orthorhombic MnFePtNi [Pmm2, no. 25], -1% equibiaxial strain in (001) by DFT-PBEsol → density of electronic states g(E) within roughly 0.4 eV on either side of the Fermi level 0.986 states/eV per atom, max. atomic spin moment ms 3.404 μB
cubic NiHgF3 [Pm-3m, no. 221], FM by DFT-PBEsol (remark: doubtful) → density of electronic states g(E) within roughly 0.4 eV on either side of the Fermi level 0.571 states/eV per atom
orthorhombic NbW3Se8 [Pmm2, no. 25], under uniaxial strain of +3.6% in the [100] direction by GFN1-xTB (tight binding) → density of electronic states g(E) within roughly 0.4 eV on either side of the Fermi level 0.310 states/eV per atom, E_strained − E_unstrained 10.27 meV atom⁻¹, uniaxial normal stress (compression negative) 4.658 GPa
monoclinic ScAl6C2Te2 [Pm, no. 6], keeping the ScRh6C2Te2 lattice by DFT-r2SCAN → density of electronic states g(E) within roughly 0.4 eV on either side of the Fermi level 0.250 states/eV per atom
NbWMo2S8 [Pmm2] by rev-vdW-DF2 → density of electronic states g(E) within roughly 0.4 eV on either side of the Fermi level 0.298 states/eV per atom
orthorhombic SbB5P6 [Amm2, no. 38] by PBE+D2 → density of electronic states g(E) within roughly 0.4 eV on either side of the Fermi level 0.283 states/eV per atom
monoclinic Si2CGe [Cm, no. 8] by DFT-r2SCAN → density of electronic states g(E) within roughly 0.4 eV on either side of the Fermi level 0.131 states/eV per atom
As4SeS [P3m1] by DFT (LDA) → density of electronic states g(E) within roughly 0.4 eV on either side of the Fermi level 0.389 states/eV per atom
rhombohedral BaPb3 [R-3m, no. 166] by DFT-PBEsol → density of electronic states g(E) within roughly 0.4 eV on either side of the Fermi level 0.508 states/eV per atom
Al4ZrC4 [P-3m1], at 16 GPa by DFT-r2SCAN → density of electronic states g(E) within roughly 0.4 eV on either side of the Fermi level 0.107 states/eV per atom
monoclinic Hf2Zr5N7 [C2/m, no. 12], 33% unlike-species pairs, C2/m ordering by DFT-r2SCAN → density of electronic states g(E) within roughly 0.4 eV on either side of the Fermi level 0.312 states/eV per atom, energy relative to the C2/m ordering with 38% unlike pairs 3.585 meV atom⁻¹
monoclinic CoZn13 [C2/m, no. 12] by DFT-PBEsol → density of electronic states g(E) within roughly 0.4 eV on either side of the Fermi level 0.238 states/eV per atom
monoclinic W3MoSi8 [C2/m, no. 12] by optB88-vdW → density of electronic states g(E) within roughly 0.4 eV on either side of the Fermi level 0.133 states/eV per atom
tetragonal Ti3VO8 [P-4m2, no. 115], under uniaxial strain of +3% in the [001] direction by DFT-PBEsol (remark: doubtful: the average over energy may be far from the value at the Fermi level itself, and can even change the other way) → density of electronic states g(E) within roughly 0.4 eV on either side of the Fermi level 0.237 states/eV per atom, DOS spin polarization near EF 90.55 %
rhombohedral IrFe [R-3m, no. 166] by DFT-PBEsol → density of electronic states g(E) within roughly 0.4 eV on either side of the Fermi level 0.961 states/eV per atom, max. atomic spin moment ms 2.436 μB
orthorhombic MnCuP [Pnma, no. 62], keeping the MnNiP lattice by DFT (LDA) → density of electronic states g(E) within roughly 0.4 eV on either side of the Fermi level 0.590 states/eV per atom, DOS spin polarization near EF -29.98 %, max. atomic spin moment ms 0.958 μB
monoclinic HfTi2C3 [C2/m, no. 12], under uniaxial strain of -1% in the [100] direction by DFT-PBEsol (remark: doubtful: the k-mesh, or the interpolation on it, may be too coarse) → density of electronic states g(E) within roughly 0.4 eV on either side of the Fermi level 0.161 states/eV per atom
orthorhombic FeTaO2Se2 [Cmmm, no. 65] by DFT (LDA) (remark: not the ground state; doubtful) → density of electronic states g(E) within roughly 0.4 eV on either side of the Fermi level 0.679 states/eV per atom
tetragonal Fe4Co3Pd [P4/mmm, no. 123], 50% unlike-species pairs, P4/mmm ordering by DFT-PBEsol → density of electronic states g(E) within roughly 0.4 eV on either side of the Fermi level 0.886 states/eV per atom, DOS spin polarization near EF -57.62 %, max. atomic spin moment ms 2.729 μB, energy relative to the Im-3m ordering -33.47 meV atom⁻¹
FeCr2S4 [Fd-3m], +2.4% uniaxial strain along [110] by DFT-PBEsol → density of electronic states g(E) within roughly 0.4 eV on either side of the Fermi level 0.519 states/eV per atom, DOS spin polarization near EF 79.09 %, max. atomic spin moment ms 2.700 μB, E_strained − E_unstrained 2.986 meV atom⁻¹, uniaxial normal stress (compression negative) 2.414 GPa; vs measured: unstrained FeCr2S4 (Fd-3m): ordered moment 4.2 μB (powder, for Fe, neutron diffraction)
tetragonal MnFePdNi9 [P4mm, no. 99] by SCAN → density of electronic states g(E) within roughly 0.4 eV on either side of the Fermi level 0.751 states/eV per atom, DOS spin polarization near EF -58.06 %, max. atomic spin moment ms 3.617 μB
hexagonal AlB2P3 [P-6m2, no. 187] by DFT (LDA) → density of electronic states g(E) within roughly 0.4 eV on either side of the Fermi level 0.242 states/eV per atom
trigonal Pb2SnNb3O9 [P-3m1, no. 164] by revTPSS → density of electronic states g(E) within roughly 0.4 eV on either side of the Fermi level 0.353 states/eV per atom
ZrVSe4 [Pc], -0.8% biaxial strain in the (001) plane by PW91 → density of electronic states g(E) within roughly 0.4 eV on either side of the Fermi level 0.355 states/eV per atom, DOS spin polarization near EF 70.80 %, max. atomic spin moment ms 1.247 μB
orthorhombic Zr3Ti4N7 [Immm, no. 71], -3% equibiaxial strain in (100) by DFT-PBE → density of electronic states g(E) within roughly 0.4 eV on either side of the Fermi level 0.381 states/eV per atom, E_strained − E_unstrained 35.31 meV atom⁻¹, avg. in-plane stress (+ = tension) -18.09 GPa
shandite-type Co3Sn2S2, FM by DFT-PBE → density of electronic states g(E) within roughly 0.4 eV on either side of the Fermi level 0.508 states/eV per atom, DOS spin polarization near EF 23.25 %, max. atomic spin moment ms 0.341 μB; vs measured: Co3Sn2S2 (rhombohedral shandite, R-3m): ordered moment 0.3 μB (for Co, earlier transport measurements as cited)
L12 Fe3Ga, FM by DFT-PBEsol → density of electronic states g(E) within roughly 0.4 eV on either side of the Fermi level 0.639 states/eV per atom, DOS spin polarization near EF -23.51 %, max. atomic spin moment ms 2.300 μB; vs measured: Fe3Ga (Fm-3m): ordered moment 1.7 μB (for Fe)
YFe3GaBi [P-6m2], +1.5% uniaxial strain along [1-100] by DFT-PBEsol → density of electronic states g(E) within roughly 0.4 eV on either side of the Fermi level 0.667 states/eV per atom, max. atomic spin moment ms 2.095 μB, E_strained − E_unstrained 1.613 meV atom⁻¹, uniaxial normal stress (compression negative) 2.089 GPa
trigonal Co6Pd [P-3m1, no. 164] by DFT (LDA) → density of electronic states g(E) within roughly 0.4 eV on either side of the Fermi level 1.065 states/eV per atom, DOS spin polarization near EF -37.21 %, max. atomic spin moment ms 1.666 μB
orthorhombic Mo2RuCuAl8 [Pmm2, no. 25], +2% equibiaxial strain in (001) by DFT-PBEsol → density of electronic states g(E) within roughly 0.4 eV on either side of the Fermi level 0.483 states/eV per atom, E_strained − E_unstrained 12.37 meV atom⁻¹, avg. in-plane stress (+ = tension) 5.552 GPa
S [Pmma] by MS2 → density of electronic states g(E) within roughly 0.4 eV on either side of the Fermi level 0.409 states/eV per atom
CuAu-I-type PtMn, [001] axis strained by +3%, remaining dimensions unchanged by DFT-PBEsol (remark: doubtful: the run may have ended in a false, metastable or unconverged electronic or spin state) → density of electronic states g(E) within roughly 0.4 eV on either side of the Fermi level 0.587 states/eV per atom, max. atomic spin moment ms 3.509 μB, E_strained − E_unstrained 10.80 meV atom⁻¹, uniaxial normal stress (compression negative) 8.532 GPa; vs measured: unstrained PtMn (P4/mmm): ordered moment 4.3 μB (for Mn, atomically ordered)